Calculations on K2PdBi2 (space group Cmcm) with r²SCAN+rVV10 yield an effective mass of electrons of 0.13 m0.

Calculations on ZnCN2 (space group I-42d, tetragonal) with DFT-HSE06 yield a calculated band-gap energy of 4.90 eV. As measured, it has a band gap of 4.32 eV (indirect gap).